Calculated properties

Compound	Symmetry	System	measured	Method	Result
Zn2GaAl3O8	R-3m	neutral Al vacancy, 28-atom cell	-	DFT (LDA)	total spin moment per cell 3 μ_B; maximum local spin moment 0.464 μ_B
4H-Ge	P63/mmc	(0001) surface, 6.6 Å film, hydrogen-capped	-	r²SCAN+D3(BJ)	E_vac − E_VBM 4.70 eV
spinel ZnIn2O4	Fd-3m	-	-	MACE-MPA-0 (machine-learned potential)	heat of formation -1.67 eV per atom
CdInAlO₄	R3m	(112̄0) surface plane, 8.3 Å film	-	PBE+D3	calculated smallest direct gap 1.271 eV
InGaAlAs3	P3m1	(11-20) surface, 4.1 Å film	-	r²SCAN+rVV10	conduction band minimum below the vacuum level 3.62 eV
PdAuCu2Sn2	I4mm	(100) surface, 6.0 Å film	-	DFT-PBE	surface energy 0.82 J m⁻²
PbSnO₂	P4/nmm	sheet, 1 layer	-	PBE0@PBE	calculated smallest direct gap 4.240 eV
γ-InSe	R3m	-	formation enthalpy -118 kJ/mol (at 298 K)	PBE+D3(BJ)	heat of formation -0.48 eV per atom